Computed values

r²SCAN run on ordered Zn3P1.5As0.5 [No. 166] finished: lattice parameter a = 8.105 Å, lattice constant c = 9.742 Å, ρ_calc = 5.035 g cm⁻³, avg. NN distance rNN = 2.449 Å
PBE run on TiSiC2 [No. 186], under uniaxial strain of -1.5% in the [0001] direction finished: calculated VBM–CBM gap = 1.23 eV
mBJ run on cubic perovskite BaTiO3, +1.8% [110]/[001] shear strain finished: electron effective mass m* = 0.79 m_e [measured: unstrained BaTiO3 (P4mm): electron mass 6.5 m_e]
r²SCAN run on ordered In0.5Ga0.5P [No. 8] (remark: doubtful: it includes the strain energy of another functional's geometry) finished: energy difference ΔE with respect to the P3m1 ordered configuration = -8.537 meV per atom
PBE+D3(BJ) run on ordered MoSe1.5Te0.5 [No. 164] finished: formation energy from the elements = -0.56 eV atom⁻¹
HSE06@PBE run on SiO2 [No. 15] finished: calculated min. direct gap = 7.416 eV [measured: SiO2 (P42/mnm): optical gap 8.75 eV (single crystal, 290 K, optical absorption threshold)]
PBE run on Ta2NbVO10 [Pm], -0.75% uniaxial strain along [001] finished: lattice parameter a = 3.965 Å, b-axis length = 3.818 Å, lattice constant c = 12.69 Å, ρ_calc = 5.753 g cm⁻³, avg. NN distance rNN = 1.842 Å, min. Ta–1NN distance = 1.850 Å
PBE run on GaAl2N3 [No. 8], under uniaxial strain of +2% in the [100] direction finished: largest Al–ligand distance in the first coordination shell = 1.939 Å, average transverse strain = -0.466 %
HSE06@PBE run on ordered InTe0.5Se0.25S0.25, 2D form, uniaxial ε = -0.75% along the shortest lattice translation finished: calculated VBM–CBM gap = 1.57 eV
PBEsol run on ordered MgHf0.5Zr0.5O3 [No. 225] finished: softest optical mode frequency at q = 0 (negative if unstable) = -304.1 cm⁻¹
PBE run on Ba2YTaO6 [No. 123] finished: calculated min. direct gap = 2.595 eV [measured: Ba2YTaO6 (Fm-3m): band gap 4.6 eV (powder, diffuse reflectance)]
PBEsol run on YLuAl2O6 [No. 164], under uniaxial strain of +2.4% in the [0001] direction finished: calculated VBM–CBM gap = 3.48 eV
PBE run on Li4CSe6O [P31m] finished: ρ_calc = 3.924 g cm⁻³, avg. NN distance rNN = 2.194 Å, lattice parameter a = 5.962 Å, lattice constant c = 7.278 Å, Se-site bond distance averaged over the first neighbor shell = 1.947 Å
PET-MAD-S 1.6 (machine-learned potential) run on Nb3TiN4 [P-6m2], -3% biaxial strain in the (0001) plane finished: strain-induced change in total energy = 36.60 meV per atom, average in-plane normal stress (+ tensile, − compressive) = -19.32 GPa
PBE run on ScInGaN3 [No. 156], -0.8% (10-10) biaxial strain finished: strain-induced change in total energy = 1.605 meV per atom, average in-plane normal stress (+ tensile, − compressive) = -2.820 GPa
r²SCAN run on Hf5TiN6 [No. 123], under uniaxial strain of -2% in the [100] direction finished: D(E) averaged from about 0.4 eV below to about 0.4 eV above EF = 0.319 states/eV per atom
PBE run on ordered SrZr0.5Hf0.5O3 [No. 38] finished: lattice parameter a = 8.308 Å, b-axis length = 5.872 Å, lattice constant c = 5.905 Å, ρ_calc = 6.237 g cm⁻³, avg. NN distance rNN = 2.184 Å, min. O–1NN distance = 2.047 Å
PBE+D3(BJ) run on As2Se3 [No. 12] finished: softest optical mode frequency at q = 0 (negative if unstable) = 52.99 cm⁻¹
LDA run on Pb3Sb [No. 6] (remark: doubtful) finished: D(E) averaged from about 0.2 eV below to about 0.2 eV above EF = 0.484 states/eV per atom
PET-OMat-S (machine-learned potential) run on LiNbO3 [Cc], at 12 GPa finished: volume per atom = 10.1 Å^3/atom [measured: LiNbO3 (R3c) at ambient pressure: volume 10.62 Å³/atom (300 K, diffraction)]
r²SCAN run on WMo2C3 [No. 187], under uniaxial strain of -2% in the [1-100] direction finished: lattice parameter a = 2.876 Å, lattice constant c = 8.506 Å, ρ_calc = 11.08 g cm⁻³, avg. NN distance rNN = 2.181 Å, min. C–1NN distance = 2.180 Å, largest C–ligand distance in the first coordination shell = 2.199 Å
LDA run on NbFeSb half-Heusler finished: incompressibility = 200 GPa
PBE run on Sr3MgNb2O9 [No. 164] (remark: doubtful) finished: softest optical mode frequency at q = 0 (negative if unstable) = -59.63 cm⁻¹
MACE-MPA-0 (machine-learned potential) run on ZrTaC2 [No. 227] finished: formation energy from the elements = -0.83 eV atom⁻¹